First-principles data

rVV10 gives a neutral vacant N site (Va_N) (site 1 of 3) in VS2N3Br2 in P-1 (simulation box of 32 atoms) a calculated widest band gap in the vicinity of the Fermi level of 0.290 eV and a calculated occupied-unoccupied gap of 0.290 eV. HSE06 predicts that substitutional Se on the I site (SeI) (2-fold site) in Cs2CaI4 in I4/mmm (1 in every 20 substituted) (remark: doubtful: the cells may be in different spin or electronic states, so their differences needn't come from the stated change) has a calculated widest band gap in the vicinity of the Fermi level of 2.508 eV and a calculated occupied-unoccupied gap of 1.544 eV. HSE12 predicts that a neutral Se interstitial in ZnAl2Se4 in P-42m (56-atom cell) has a calculated widest band gap in the vicinity of the Fermi level of 2.883 eV and a calculated occupied-unoccupied gap of 2.883 eV. Experiment gives ZnAl2Se4 (I-4) a band gap of 3.52 eV (at 13 K, by optical spectroscopy, on a single crystal). SCAN+rVV10 predicts that Ta substituting for La (site 1 of 2) in La2W2O9 in P-1 (1 in 4) has a calculated widest band gap in the vicinity of the Fermi level of 3.266 eV and a calculated occupied-unoccupied gap of 0.305 eV. r2SCAN gives RbScTe2 in R3m a calculated widest band gap in the vicinity of the Fermi level of 1.254 eV and a calculated occupied-unoccupied gap of 1.254 eV. HSE06 gives substitutional Sn on the As site (SnAs) in Rb2NaAs in P63/mmc (1 in every 8 substituted) (remark: doubtful: the cells may be in different spin or electronic states, so their differences needn't come from the stated change) a calculated widest band gap in the vicinity of the Fermi level of 0.359 eV. HSE06 predicts that substitutional P on the O site (PO) (3-fold site) in cotunnite HfO2 (1 in every 16 substituted) has a calculated widest band gap in the vicinity of the Fermi level of 1.582 eV, a calculated occupied-unoccupied gap of 1.582 eV, a total spin magnetic moment of the cell of 1 μB and a largest local spin magnetic moment μ_spin of 0.447 μB. In experiments on undoped HfO2 (monoclinic, P21/c), the band gap is 5.7 eV. LDA gives Bi substituting for S (site 2 of 3) in La3CuSiS7 in P63 (1 in 14) (remark: doubtful: the moment doesn't fit the electron count, so bands are partly filled on this k-mesh) a calculated widest band gap in the vicinity of the Fermi level of 0.834 eV and a calculated occupied-unoccupied gap of 0.000 eV. HSE06 gives CaTiO3 in R-3 a calculated widest band gap in the vicinity of the Fermi level of 5.476 eV and a calculated occupied-unoccupied gap of 5.476 eV. Measurements on CaTiO3 (perovskite, Pnma) find a band gap of 3.56 eV. HSE06 gives MnSb2S4 in P-1 (remark: not the ground state) a calculated widest band gap in the vicinity of the Fermi level of 1.712 eV, a calculated occupied-unoccupied gap of 1.712 eV and a largest local spin magnetic moment μ_spin of 4.484 μB. As measured, MnSb2S4 (phase not stated) has a band gap of 1.0 eV (600 to 750 K, thermal gap, electrical conductivity). HSE06 predicts that TlSe-type InGaTe2 has a calculated widest band gap in the vicinity of the Fermi level of 0.232 eV and a calculated occupied-unoccupied gap of 0.232 eV. PBE0 gives InCuFe2Se4 in I-42m a calculated widest band gap in the vicinity of the Fermi level of 2.497 eV, a calculated occupied-unoccupied gap of 2.497 eV and a largest local spin magnetic moment μ_spin of 3.564 μB.